First-principles data

InGa5Se2S4 (Cm), freestanding sheet, 1 layer by r2SCAN+D3(BJ) → average electron effective mass 0.22 m_0
In3PAs2 (P21), neutral As vacancy (V_As) (site 1 of 2), 24-atom cell, from the pure elements by DFT (LDA) (remark: doubtful: it includes the strain energy of another functional's geometry) → E_f 2.6 eV
Y2NiZn7 (P-4m2), neutral Ni-on-Zn antisite (site 5 of 5), 30-atom cell, from the pure elements by DFT-PBEsol → E_f 0.0 eV
irarsite (IrAsS) (P213) by DFT-PBEsol → bulk elastic modulus 190 GPa
(100)-oriented intermetallic TiIr5 surface (Cmmm), 7.6 Å film by hybrid DFT (HSE06) (remark: doubtful: it includes the strain energy of another functional's geometry) → surface energy per unit area 3.4 J/m²
magnesium scandium tantalum nitride (MgSc2TaN4) (P2/m), Mo dopant on a Ta site (Mo_Ta), 1 in 4 by hybrid DFT (HSE06) → N(E) within ~0.4 eV of EF 0.121 states/eV per atom
Cs2ZnF5 (P4/mmm), neutral F vacancy (6-fold site), 32-atom cell by DFT (r2SCAN) → N(E) within ~0.4 eV of EF 0.464 states/eV per atom
yttrium oxide (Y4O) (Pm-3m) by DFT (LDA) → N(E) within ~0.4 eV of EF 1.180 states/eV per atom
yttrium copper arsenide (YCu4As2) (P42/mnm) by DFT-PBEsol → N(E) within ~0.4 eV of EF 0.272 states/eV per atom
(10-10)-oriented Y2NO surface (R-3m), 9.8 Å film by DFT-PBEsol → work function Φ 3.5 eV
Ra2AuO3 (Immm) by DFT-PBEsol → formation energy per atom -1.8 eV/atom
tantalum molybdenum oxide (TaMoO4) (Cmmm), (100) facet, 3.5 Å film by DFT (r2SCAN) → work function Φ 6.2 eV
MgY2Se3 (I4/mmm), (001) surface, 8.6 Å film by HSE12s → computed VBM–CBM gap 0.0 eV
(001)-oriented intermetallic Ti3Rh surface (Cmcm), 13.1 Å film by hybrid DFT (HSE06) → work function Φ 4.3 eV
InB3N4 (P3m1), neutral N vacancy (V_N) (site 1 of 4), 32-atom cell, from the pure elements by PET-OMAD-S+D3(BJ) (machine-learned potential) → E_f -2.8 eV
niobium telluride (Nb2Te) (C2/m) by DFT (r2SCAN) → N(E) within ~0.4 eV of EF 0.581 states/eV per atom
(110)-oriented K3NbSe2Te2 surface (Fmm2), 16.2 Å film by HISS → conduction band minimum below the vacuum level 3.5 eV
platinum vanadium sulfide (PtV2S6), freestanding sheet by vdW-DF2 → work function Φ 5.8 eV
cubic strontium ferrate(IV) by hybrid DFT (HSE06) → largest on-site spin moment 3.629 μB [experiment: ordered moment 2.96 μB (cubic perovskite, single crystal, for Fe, 2 K, single-crystal neutron diffraction)]
molybdenum cobalt nickel silicide (Mo2CoNi2Si4) (Imm2) by DFT (r2SCAN) → ΘD (elastic) 469.0 K
(11-20)-oriented intermetallic Ni3Fe surface (R-3m), 6.2 Å film by hybrid DFT (HSE06) (remark: doubtful: the run may have ended in a false, metastable or unconverged electronic or spin state) → N(E) within ~0.2 eV of EF 0.198 states/eV per atom, spin polarization near EF 11.05 %, largest on-site spin moment 3.277 μB
cesium potassium sulfide (CsKS) (P4/nmm), (100) facet, 7.6 Å film by hybrid DFT (HSE06) → ⟨dNN⟩ 3.138 Å, film thickness measured between the outermost atomic centers 6.516 Å, shortest interatomic distance d_min 2.956 Å
germanium diselenide (P3121) by AM05 → computed VBM–CBM gap 1.3 eV [experiment: GeSe2 (amorphous): optical gap 2.2 eV (optical absorption)]
(100)-oriented intermetallic Mn2FeNi surface (I-4m2), 7.0 Å film by DFT-PBEsol (remark: doubtful) → net magnetic moment μ 1.3 Bohr magnetons per atom
EuRhAl4SiGe (I4/mmm) by DFT (r2SCAN) → N(E) within ~0.4 eV of EF 0.472 states/eV per atom, spin polarization near EF 55.69 %, largest on-site spin moment 6.472 μB
tetragonal ZnV2O4, Se dopant on a Zn site (Se_Zn), 1 in 4 by DFT (r2SCAN) (remark: not the ground state) → N(E) within ~0.4 eV of EF 0.329 states/eV per atom, spin polarization near EF 99.86 %, total spin moment ms of the cell 14 μB, largest on-site spin moment 1.699 μB
CdZn2SeTe2 (I-4m2) by Stillinger-Weber (force field) (remark: without LO-TO splitting) → top zone-centre optical mode 302 cm⁻¹
Sr2Fe2OSe2F2 (I4/mmm), (100) surface, 4.0 Å film by hybrid DFT (HSE06) → computed VBM–CBM gap 1.8 eV
Ra2ScSbO6 (Fm-3m), Mg substituting for Sc, 1 in 4 by DFT (LDA) (remark: doubtful) → total spin moment ms of the cell 0.269 μB, largest on-site spin moment 0.023 μB
CuGeO3 (C2/m) by EV93 (remark: not the ground state) → largest on-site spin moment 0.633 μB
(100)-oriented Ag2SbS3 surface (Imm2), 9.2 Å film by r2SCAN+SOC → ionization potential 5.7 eV
potassium lithium vanadium oxide (KLi2VO4) (I-42m) by hybrid DFT (HSE06) (remark: doubtful) → orientationally averaged effective hole mass (harmonic average) 2.805 m_0